Computed values

In experiments on GeTe (Fm-3m), the volume is 26.81 Å³/atom (diffraction). Calculations on rock-salt germanium(II) telluride with PBEsol yield a volume per atom of 25.8 A^3/atom.
Calculations on LiZnAlF<sub>6</sub> (space group P312) with PW91 yield a volume per atom of 10.5 A^3/atom.